Computed values

formula & symmetry & system & theory & volume [Å³/atom] & measured \\
\hline
V$_5$B$_2$Si T2 phase & - & - & AM05 & 10.9 & volume 11.38 Å³/atom (diffraction) \\
hexagonal GaMnNd$_3$S$_7$ & P6$_3$ & - & PBE & 22.3 & - \\
orthorhombic V$_2$SeS & Pmmn & +0.8% biaxial strain parallel to (010) & PET-OMAD-S (machine-learned potential) & 14.2 & - \\
rhombohedral Zr$_2$Hf$_2$CN$_2$ & R3m & +0.75% biaxial strain parallel to (0001) & SevenNet-l3i5 (machine-learned potential) & 14.2 & - \\
spinel GeFe$_2$O$_4$ & - & under 12 GPa pressure & PBE & 10.2 & GeFe2O4 (Fd-3m) at ambient pressure: volume 10.63 Å³/atom (diffraction) \\
cinnabar HgTe & P3$_1$21 & under 4 GPa pressure & MACE-MPA-0 (machine-learned potential) & 29.4 & HgTe (F-43m) at ambient pressure: volume 33.50 Å³/atom (diffraction) \\
rhombohedral PdCo$_3$Si$_4$ & R3 & - & LDA & 11.1 & - \\
rhombohedral Al$_3$Pd$_4$Si & R3 & - & PET-MAD-S 1.6 (machine-learned potential) & 14.2 & - \\